Task: estimate the PET-OMAD-S (machine-learned potential) result for nickel monosulfide [P4$_2$/mmc, #131].
Answer: volume 15.1 Å³ per atom
In the lab, NiS (R3m) shows a volume of 13.96 Å³/atom (diffraction).

Q: What does MACE-MPA-0 (machine-learned potential) give for Mg$_5$S$_3$Se$_2$ [R3m, #160]?
A: The shear modulus (Hill average) is 16.84 GPa, the Young's modulus (Hill average) is 45.49 GPa, the Poisson's ratio (Hill average) is 0.351, the longitudinal speed of sound in a polycrystal is 5.396 km/s, the transverse speed of sound in a polycrystal is 2.588 km/s and the elastic Debye temperature is 297.1 K.

Q: What does LDA give for Cs$_2$TlBiF$_6$ [Fm$\bar{3}$m, #225]?
A: The density is 6.104 g/cm³, the mean distance to the nearest neighbour is 2.483 Å, the lattice constant a is 9.521 Å and the mean distance from the Bi site to its 6 nearest neighbours is 2.222 Å.
As measured, it has a = 9.727 Å (diffraction).

Q: What does GGA-PBE give for Mn$_3$IrN [P$\bar{4}$m2, #115] (uniaxially strained by -0.8% along [100])?
A: The net magnetic moment is 0.00 μB per atom.